Simulation summary

According to PBE0@PBE, ordered In0.5Al0.5N [I-42d] has a calculated VBM–CBM gap of 2.97 eV. Experiment gives In0.5Al0.5N (alloy, wurtzite, P63mc) an optical gap of 2.56 eV (film, sputtered on sapphire, degenerate n-type 10^20-10^21 cm-3, Burstein-Moss shifted).
At the Tersoff (force field) level, SiO2 [P6222] (-1.2% isotropic strain within the (0001) plane) shows an E_strain of 1.333 meV atom⁻¹ and an average in-plane normal stress (+ tensile, − compressive) of -1.242 GPa.
According to PET-OMat-S (machine-learned potential), ZrTi2VSi4 (zirconium titanium vanadium silicide) [Pmmm] has a VRH shear modulus G of 47.56 GPa and a VRH-averaged elastic modulus E of 127.1 GPa.
At the DFT (r2SCAN) level, LaB5P [P4mm] shows a N(E) within ~0.2 eV of EF of 0.266 states/eV per atom.
According to DFT-PBEsol, ordered Hf0.5Zr0.5O2 [I-4m2] has a formation energy per atom of -3.54 eV/atom.
According to SevenNet-l3i5 (machine-learned potential), PtSr2SO6 [C2/m] has a VRH shear modulus G of 32.47 GPa, a VRH-averaged elastic modulus E of 84.84 GPa, a Poisson's ratio (Voigt–Reuss–Hill average) of 0.306, a polycrystalline longitudinal sound velocity of 4.511 km/s, a S-wave velocity of the polycrystalline material of 2.384 km/s and a Debye temperature ΘD from the average sound velocity of 325.5 K.
At the MACE-MPA-0 (machine-learned potential) level, Mg10AlAs (magnesium aluminum arsenide) [Amm2] shows an atomic volume of 21.7 Å³/atom.
According to DFT-PBEsol, Ga3AlSbPAs2 [Pm] (-0.75% biaxial strain in the (001) plane) (remark: doubtful) has an effective mass of electrons of 0.08 m₀.
According to DFT (r2SCAN), TaWAs2 (tantalum tungsten arsenide) [Pmm2] (ε_[001] = -1.5%, uniaxial) has a N(E) within ~0.2 eV of EF of 0.368 states/eV per atom and a Fermi velocity averaged over the Fermi surface of 4.775 10⁵ m/s.
According to PET-OMat-S (machine-learned potential), ScAlO3 [C2/m] (-0.75% biaxial strain in the (001) plane) has an atomic volume of 10.6 Å³/atom. In experiments on unstrained ScAlO3 (Pnma), the volume is 9.30 Å³/atom (283 K, diffraction).
At the DFT (LDA) level, YNbO4 (yttrium niobium oxide) [Cmmm] (at 4.5 GPa) shows an atomic volume of 12.5 Å³/atom. As measured, YNbO4 (C2/c) at ambient pressure has a volume of 12.36 Å³/atom (diffraction).
According to DFT-PBEsol, ordered Sb2Se0.75Te0.25 [P3m1] (-1.2% isotropic strain within the (0001) plane) (remark: doubtful) has a N(E) within ~0.4 eV of EF of 0.429 states/eV per atom.
At the DFT-PBE level, BaCaTi2O6 [P4mm] (+2% uniaxial strain along [110]) shows a lattice parameter a of 3.952 Å, a c-axis lattice parameter of 8.186 Å, a D_calc of 4.795 g/cm3, an average nearest-neighbor distance of 2.055 Å, a smallest first-neighbour distance of calcium of 2.553 Å and a longest center-to-vertex distance in the Ca coordination polyhedron of 2.826 Å.
According to DFT (r2SCAN), tetragonal CsReO4 [I41/amd] has a calculated Eg (direct) of 4.490 eV.
At the DFT-PBE level, ordered Ge0.3125Si0.6875 [Pm] (-2% isotropic strain within the (010) plane) shows an E_strain of 10.74 meV atom⁻¹ and an average in-plane normal stress (+ tensile, − compressive) of -3.869 GPa.
According to DFT (LDA), the Li-Pt-Au-Cd compound LiPt4Au2Cd [Pmmm] (+1.2% isotropic strain within the (001) plane) has a longest center-to-vertex distance in the Pt coordination polyhedron of 2.861 Å and a strain component in the direction normal to (001) of -1.657 %.
At the PBE+D3 level, Cd6S4TeSe [R3] shows a harmonic average of the effective mass of holes over crystal directions of 0.296 m₀.
According to DFT (LDA), MnTiO4 (manganese titanium oxide) [Cmmm] (+2.4% isotropic strain within the (100) plane) has a maximum site-projected spin moment of 2.511 μ_B, an E_strain of 19.49 meV atom⁻¹ and an average in-plane normal stress (+ tensile, − compressive) of 13.48 GPa.
At the DFT-PBEsol level, TiSi (titanium silicide) [Cmmm] (+3% isotropic strain within the (100) plane) shows a longest center-to-vertex distance in the Si coordination polyhedron of 2.879 Å and a strain component in the direction normal to (100) of -2.970 %.
At the DFT (LDA) level, 4H-ZnS [P63mc] (+1.6% biaxial strain in the (10-10) plane) shows an atomic volume of 19.3 Å³/atom. As measured, unstrained ZnS (4-layer polytype, P63mc) has a volume of 19.81 Å³/atom (diffraction).
At the DFT-PBEsol level, HgPbSeTe [Pmm2] shows an atomic volume of 36.6 Å³/atom.
At the SevenNet-0 (machine-learned potential) level, BiIn2GaO6 (bismuth indium gallium oxide) [R3] shows a formation energy per atom of -1.52 eV/atom.
According to DFT (LDA), Nb2VN3 [P-3m1] (at 6 GPa) has a N(E) within ~0.2 eV of EF of 0.585 states/eV per atom.
At the PBE0 level, ordered MgS0.2Se0.4Te0.4 [Imm2] shows a calculated Eg (direct) of 3.549 eV.
According to DFT-PBE, the Ni-Fe compound NiFe2 [Fm-3m] has a formation energy per atom of 0.47 eV/atom.
According to PBE+D3(BJ), 1T-SnSe2 (ε_[11-20] = +0.5%, uniaxial) has an E_strain of 0.175 meV atom⁻¹ and a uniaxial stress (tension positive) of 0.434 GPa.
At the DFT-PBEsol level, ScNO4 [I41/amd] shows a harmonic average of the effective mass of holes over crystal directions of 2.396 m₀, a VRH shear modulus G of 62.93 GPa, a VRH-averaged elastic modulus E of 163.0 GPa, a stiffness matrix element C11 of 191.1 GPa and a stiffness matrix element C12 of 36.79 GPa.
At the PET-OMAD-S+D3(BJ) (machine-learned potential) level, Y3Ge6N11 [P4bm] (+1.5% isotropic strain within the (001) plane) shows an atomic volume of 13.1 Å³/atom.
According to PET-OMAD-S (machine-learned potential), BaPbTi2O6 (barium lead titanium oxide) [P4/mmm] (at 10 GPa) (remark: without LO-TO splitting) has a highest-frequency Γ mode without LO–TO splitting of 731 1/cm.
According to DFT (LDA), HgAu2N [P4/mmm] has a DOS at the Fermi level of 0.218 states/eV per atom and a Fermi velocity averaged over the Fermi surface of 5.788 10⁵ m/s.
At the DFT (LDA) level, SrSe (strontium selenide) [Fm-3m] (applied [001]–[110] shear of +2.4%) shows an average nearest-neighbor distance of 3.067 Å, a smallest first-neighbour distance of strontium of 3.067 Å and a longest center-to-vertex distance in the Sr coordination polyhedron of 3.068 Å.
According to SevenNet-l3i5 (machine-learned potential), ordered LiNb0.5Ta0.5O3 [R-3] has a K0 of 138 GPa.